Computed values

| Crystal | Space group | Case | Method | Remark | Theoretical smallest direct gap [eV] | experimental value |
|---|---|---|---|---|---|---|
| triclinic PtTeSe$_{4}$ | P$\bar{1}$, No. 2 | two-dimensional (2D) nanosheet, 2-layer-thick film | HSE06+D3(BJ) | - | 0.994 | - |
| Sr2Bi2O2Te3 | C2/m | (010) surface, 4.2 Å film | r2SCAN | - | 1.923 | - |
| rhombohedral BeCs$_{4}$P$_{2}$ | R$\bar{3}$m, No. 166 | (10$\bar{1}$0)-oriented surface, 5.2 Å slab | HISS+SOC | - | 0.469 | - |
| hexagonal BiSrNa | P$\bar{6}$2m, No. 189 | (10$\bar{1}$0)-oriented surface, 21.6 Å slab | HSE06 | - | 0.648 | - |
| tetragonal TlGaSe$_{2}$ (thallium gallium selenide) | I4/mcm, No. 140 | (100)-oriented surface, 4.0 Å slab | GW (G₀W₀@PBE) | - | 2.300 | - |
| cubic HfSeTe | F$\bar{4}$3m, No. 216 | - | HISS | - | 0.555 | - |
| orthorhombic SnZrS$_{4}$ | Pmc2$_{1}$, No. 26 | two-dimensional (2D) nanosheet, 2-layer-thick film | rVV10 | - | 0.734 | - |
| rhombohedral CuK$_{4}$RbSb$_{2}$ | R$\bar{3}$m, No. 166 | - | HSE06 | - | 1.644 | - |
| orthorhombic Al$_{4}$InAs$_{3}$Sb$_{2}$ | Imm2, No. 44 | (010)-oriented surface, 8.4 Å slab | HSE12s | - | 1.727 | - |
| monoclinic Ca$_{6}$S$_{5}$ | C2/m, No. 12 | (010)-oriented surface, 17.9 Å slab | HSE06 | - | 1.138 | - |
| tetragonal Na$_{2}$FrAsS$_{4}$ | I$\bar{4}$2m, No. 121 | (100)-oriented surface, 14.4 Å slab | PBEsol | - | 1.877 | - |
| hexagonal CaBaAs$_{2}$ | P$\bar{6}$m2, No. 187 | (11$\bar{2}$0)-oriented surface, 7.1 Å slab | HISS+SOC | doubtful: the gap is so narrow that the bands may be crossed or inverted | 0.249 | - |
| monoclinic Mo$_{2}$Se$_{3}$Te | P2/m, No. 10 | two-dimensional (2D) nanosheet, 3-layer-thick film | r2SCAN+D3(BJ) | - | 1.281 | Mo2Se3Te (alloy, P63/mmc): optical gap = 1.42 eV (1 layer, photoluminescence peak) |
| orthorhombic ZnTe (zinc telluride) | Pmmn, No. 59 | - | r2SCAN | - | 1.732 | ZnTe (cubic, F-43m): band gap = 2.26 eV (300 K) |
| orthorhombic In$_{2}$W$_{3}$O$_{12}$ (indium(III) tungstate) | Pbcn, No. 60 | (100)-oriented surface, 13.5 Å slab | HSE06 | - | 5.595 | - |
| rhombohedral CdMgSeTe | R3m, No. 160 | - | GW (G₀W₀@PBEsol) | - | 1.828 | - |